MACE-MPA-0 (machine-learned potential) predicts that Zr5WN6 (space group C2/m) has an incompressibility of 262 GPa.
PET-MAD-S 1.6 (machine-learned potential) gives A15 IrTi3 a cell volume per atom of 15.7 Å3/atom. In experiments on it, the volume is 15.71 Å³/atom (diffraction).
DFT-PBE gives MoPtSi (space group F-43m) (remark: without LO-TO splitting) a highest Γ-point phonon frequency of 246 cm^-1.
DFT-PBEsol gives L12 Pd3Sn (space group Pm-3m, #221) a temperature of fusion (T_fus) of 1522 K. As measured, it has a melting point of 1601 K.
PW91 gives rhombohedral TiZn (space group R-3m, #166) a near-Fermi-level density of states (DOS, window half-width ≈ 0.4 eV) of 0.927 states/eV per atom, an E − E(CsCl-type) of 148.4 meV/atom, a Voigt–Reuss–Hill shear modulus of 35.13 GPa, a polycrystalline Young's modulus (Hill) of 94.19 GPa, a transverse wave speed c_T in a polycrystalline solid of 2.431 km/s and a θ_D from the mean sound velocity of 323.8 K.
LAK gives Pt4GeV (space group P-6m2) (+2.4% biaxial strain in the (0001) plane, other dimensions held) a total magnetic moment per atom of 0.31 μB/atom.
DFT-PBE predicts that B2 nickel monoaluminide (space group Pm-3m, #221) has a crystallographic density D_x of 5.873 g/cm3, a mean NN distance of 2.506 Å, a lattice constant a of 2.893 Å and a mean distance between the aluminum site and the 8 closest atoms of 2.506 Å. As measured, it has a density of 5.9 g/cm³ (B2, approximate) and a = 2.881 Å (B2).
DFT-PBEsol gives rhombohedral AlAsClCu (space group R3m, #160) ((0001) in-plane biaxial strain of +2.4%) a theoretical lowest direct bandgap of 1.050 eV.